DFT results

Compound  Symmetry  Functional  Remark  Volume per atom [A^3/atom]  observed
ordered Mg<sub>0.75</sub>Hg<sub>0.25</sub>Te  P-43m  RPBE  -  36.2  -
3C-silver  -  GGA-PBE  doubtful  17.8  volume = 17.06 Å³/atom (diffraction)
Ti<sub>3</sub>GaAl<sub>2</sub>  P2/m  GGA-PBE  -  16.0  -
NaCl-type sodium hydride  -  PET-OMAD-S (machine-learned potential)  -  13.8  volume = 14.53 Å³/atom (diffraction)
GeCrTe<sub>3</sub>  R-3  MACE-MPA-0+D3(BJ) (machine-learned potential)  -  26.7  volume = 27.36 Å³/atom (270 K, diffraction)
GeSi<sub>2</sub>N<sub>4</sub>  P2<sub>1</sub>/m  GGA-PBEsol  -  11.2  -
HfSSe  C2/m  r²SCAN+D3(BJ)  -  23.8  -
ScIn<sub>2</sub>Al<sub>2</sub>GaN<sub>6</sub>  Cm  GGA-PBE  -  13.2  -
orthorhombic tridymite (SiO2)  C2221  r2SCAN meta-GGA  -  14.9  volume = 15.08 Å³/atom (diffraction)
ordered ZnSe<sub>0.75</sub>S<sub>0.25</sub>  Pm-3m  PET-OMat-S (machine-learned potential)  -  18.8  -
fcc cobalt  -  GGA-PBE  -  11.0  volume = 11.13 Å³/atom (diffraction)
perovskite YTiO<sub>3</sub>  -  DFT-LDA  -  10.9  volume = 11.55 Å³/atom (293 K, diffraction)
Ru<sub>3</sub>RhCo<sub>2</sub>Al<sub>6</sub>  Cmmm  PET-OMat-S (machine-learned potential)  -  12.9  -
α-magnesium chloride  R-3m  r²SCAN+D3(BJ)  -  21.8  volume = 21.88 Å³/atom (diffraction)
NaTl-type LiZn  -  GGA-PBE  -  14.7  volume = 15.14 Å³/atom (diffraction)
orthorhombic zinc silicon nitride  -  MACE-MPA-0 (machine-learned potential)  -  10.6  -